First-principles data

We ran DFT-r2SCAN on ScSbO3 (Pnma) and found that its magnetization M is 0.00 Bohr magnetons per atom.
When CsOs2P2 (I4/mmm) is calculated with DFT-PBE, the calculated band gap is 0.00 eV.
We ran r2SCAN+rVV10 on Sr3NPo (Pm-3m) and found that its calculated band gap is 0.00 eV.
We ran r2SCAN+rVV10 on BaAgScTe3 (Pnma) and found that its ΔH_f is -1.37 eV per atom.
We ran r2SCAN+rVV10 on Ge3O5F2 (Immm) and found that its mean atomic volume is 10.2 Å^3/atom.
We ran DFT-r2SCAN on the (100) facet of CaNiPtSi2 (I4mm) (no spin) and found that its surface energy γ is 1.29 J/m².
When LiIrTe2 (P-3m1) is calculated with DFT-r2SCAN, the mean atomic volume is 22.1 Å^3/atom.
When Ac2ZrSe5 (Pnma) is calculated with DFT-r2SCAN, the volumetric mass density is 7.28 g/cc, the signed distance to the hull of all other phases (positive above) is -26 meV/atom and the cohesive energy is 5.28 eV per atom.
When LaAsS (Pnma) is calculated with DFT-r2SCAN, the magnetization M is 0.00 Bohr magnetons per atom.
When the (110) facet of HgZn3S4 (I-42m) is calculated with band alignment in G0W0 (on r2SCAN's bands), the G0W0 ionization potential is 7.11 eV and the EA (G0W0, most stable surface) is 4.44 eV.
We ran DD-RSH-CAM, with the vacuum from r2SCAN+rVV10 on the (001) facet of TlCdAsS3 (Cmce) and found that its E_vac − E_VBM (DD-RSH-CAM) is 5.04 eV and its DD-RSH-CAM electron affinity is 2.39 eV.
When Sc2CBr2 (R-3m) is calculated with QSGW, the lowest direct quasiparticle bandgap at the QSGW level is 2.57 eV.
When the (0001) surface of SrAlSi (P-6m2) is calculated with RPBE, the RPBE energy barrier for dissociative chemisorption of NH3(g) is 0.41 eV, the ΔE‡(NH3* dissociation, RPBE) is 1.11 eV, the RPBE transition-state energy for NH3 dissociation is 0.41 eV, the DFT-RPBE adsorption energy E_ad of molecularly adsorbed NH3 is -0.70 eV and the RPBE dissociative adsorption energy of NH3 (adjacent fragments) is 0.08 eV.
We ran DFT-PBE on the (221) facet of PaRu3 (Pm-3m) and found that its workfunction is 3.82 eV.
When Nd6Cu16Al7 (Fm-3m) (compare: mixture) is calculated with RPBE (remark: 4f levels left out), the bandgap computed using the RPBE functional is 0.00 eV.
When CaNi2Al4Si3 (P-3m1) is calculated with DFT-r2SCAN, the magnetization M is 0.00 Bohr magnetons per atom.
We ran DFT-r2SCAN on V3GeN (Cmcm) and found that its volumetric mass density is 6.78 g/cc, its signed distance to the hull of all other phases (positive above) is 15 meV/atom, its cohesive energy is 5.34 eV per atom and its density of states at the Fermi level is 0.73 per eV per atom.
We ran DFT-r2SCAN on zinc germanate (Imma) and found that its volumetric mass density is 6.08 g/cc, its signed distance to the hull of all other phases (positive above) is 27 meV/atom and its cohesive energy is 4.32 eV per atom. Experiment gives Zn2GeO4 (hexagonal, R-3) a density of 4.82 g/cm³.
We ran r2SCAN+rVV10 on lead iodide (Fm-3m) and found that its mean atomic volume is 40.5 Å^3/atom. In the lab, PbI2 (R-3m) shows a volume of 41.84 Å³/atom (diffraction).
We ran r2SCAN on Ge_(1−x)Si_x (x = 10%) doped with 10^20.15 cm⁻³ Ga and grown at 600 °C (remark: an upper limit) and found that its log10 of the compensating charge concentration in cm⁻³ is 12.
We ran r2SCAN+rVV10 on BaNi2GeSi (Amm2) and found that its volumetric mass density is 5.96 g/cc, its cohesive energy is 4.74 eV per atom and its density of states at the Fermi level is 0.323 per eV per atom.
We ran DFT-HSE06 on PbFCl-type barium hydride chloride and found that its calculated E_g^dir is 4.52 eV.
When MgPdAu4Zn4 (R-3m) is calculated with DFT-r2SCAN, the magnetization M is 0.00 Bohr magnetons per atom.
When BiCuOSe (P4/nmm) is calculated with DFT-HSE06, the calculated band gap is 1.18 eV. When it is measured, the band gap is 0.8 eV (ZrSiCuAs type, approximate).
We ran r2SCAN+rVV10 on Zr2Si2TeS (P4mm) and found that its ΔH_f is -1.12 eV per atom.
We ran DFT-r2SCAN on Ac3Ir7B2 (R-3m) and found that its volumetric mass density is 16.29 g/cc, its signed distance to the hull of all other phases (positive above) is 21 meV/atom, its cohesive energy is 6.70 eV per atom and its density of states at the Fermi level is 0.75 per eV per atom.
We ran DFT-r2SCAN on Cu2Ge5Te4Se8 (I-4) and found that its mean atomic volume is 27.6 Å^3/atom.
We ran DFT-HSE06 on ScPS4 (C2/m) and found that its calculated band gap is 2.41 eV.
When the H_{i} defect in K2PtCl6-type rubidium hexachlorotellurate is calculated with the study of a defect (r2SCAN+rVV10, against HSE06's band edges), the ΔE_f of the defect at midgap under optimal growth conditions for its formation is 1.56 eV and the formation energy of interstitial H⁺ with the Fermi level at the valence band maximum is -0.03 eV.
When NaLaBe4N4 (I422) is calculated with an optimally tuned hybrid with spin-orbit coupling, the calculated band gap is 3.29 eV.
When Ga-doped Ge (10^20.15 cm⁻³) grown at 780 °C is calculated with HSE (25% exact exchange in Si, 33% in Ge), the acceptor energy level is 0.00983 eV.
We ran DFT-PBE on the (110) facet of KPt2 (Fd-3m) and found that its workfunction is 3.62 eV.